First-principles data

GGA-PBE gives SbGa₄PAs₄ (Cm, no. 8) a V/N of 25.0 Å3/atom.

GGA-PBE gives fluorite MgF₂ (Fm3̄m, no. 225) (under uniaxial strain of -1% in the [110] direction) a V/N of 10.3 Å3/atom. When unstrained MgF2 (P42/mnm) is measured, the volume is 10.87 Å³/atom (diffraction).

PET-OMat-S (machine-learned potential) gives CuBiS₂ (R3m, no. 160) a V/N of 23.9 Å3/atom. In the lab, CuBiS2 (Pnma) shows a volume of 21.81 Å³/atom (diffraction).

GGA-PBEsol gives wurtzite InSb (P63mc) (-0.75% uniaxial strain along [1-100]) a V/N of 34.6 Å3/atom. Experiment gives unstrained InSb (F-43m) a volume of 33.98 Å³/atom (diffraction).

r²SCAN predicts that Ga2AlInO6 (Cm) has a V/N of 11.1 Å3/atom.

GGA-PBEsol gives LuCN (C2/m, no. 12) a V/N of 12.7 Å3/atom.

GGA-PBE predicts that ordered Co₂Si₀.₅Ge₀.₅ (P6̄m2, no. 187) has a V/N of 11.1 Å3/atom.

vdW-DF-cx gives ordered Mg₀.₅Hg₀.₅S (R3m, no. 160) (+3% (0001) biaxial strain) a V/N of 25.3 Å3/atom.

GGA-PBE predicts that Pb₂ZrTiO₆ (P4mm, no. 99) has a V/N of 14.3 Å3/atom.

DFT-LDA gives Cd₄HgZnS₆ (Cm, no. 8) (under 4 GPa pressure) a V/N of 22.2 Å3/atom.

GGA-PBE predicts that W₂Mo (P3̄m1, no. 164) has a V/N of 15.9 Å3/atom.

MACE-MPA-0 (machine-learned potential) gives Mo₃Fe₃Sn₂ (Amm2, no. 38) a V/N of 15.6 Å3/atom.

AM05 predicts that LiAlTe₂ (R3m, no. 160) has a V/N of 29.9 Å3/atom.

PET-MAD-S 1.6 (machine-learned potential) predicts that CaZn₂PBi (Pmmm, no. 47) has a V/N of 23.4 Å3/atom.

GGA-PBE gives LiYFe (Pnma, no. 62) a V/N of 19.5 Å3/atom.

GGA-PBE predicts that BaAu5 (P6/mmm) has a V/N of 22.8 Å3/atom. Experiment gives it a volume of 21.23 Å³/atom (diffraction).

GFN1-xTB (tight binding) predicts that rock-salt AgCl has a V/N of 21.7 Å3/atom. Experiment gives AgCl (Fm-3m) a volume of 21.33 Å³/atom (diffraction).

PET-MAD-S 1.6 (machine-learned potential) gives HfSiO4 (Cmmm) a V/N of 10.1 Å3/atom. Experimentally, HfSiO4 (I41/amd) has a volume of 10.73 Å³/atom (diffraction).

PET-OMAD-S (machine-learned potential) gives ordered Hf₀.₅Zr₀.₅O₂ (Pmmn, no. 59) (-1.5% (001) biaxial strain) a V/N of 10.7 Å3/atom.

Tersoff (force field) gives ordered Si₀.₅Ge₀.₅ (R3̄m, no. 166) (under uniaxial strain of +2% in the [112̄0] direction) a V/N of 21.5 Å3/atom.

SevenNet-0 (machine-learned potential) gives Pb2SSe (R-3m) a V/N of 28.6 Å3/atom.

GGA-PBEsol predicts that Y₂VPO₈ (I4̄m2, no. 119) (-2% (001) biaxial strain) has a V/N of 12.2 Å3/atom.

MACE-MPA-0+D3(BJ) (machine-learned potential) gives NaLiTaNbS₆ (R3, no. 146) a V/N of 19.8 Å3/atom.

PET-OMat-S (machine-learned potential) gives Bi₂RuFeO₆ (R3, no. 146) (-1.5% (0001) biaxial strain) a V/N of 13.1 Å3/atom.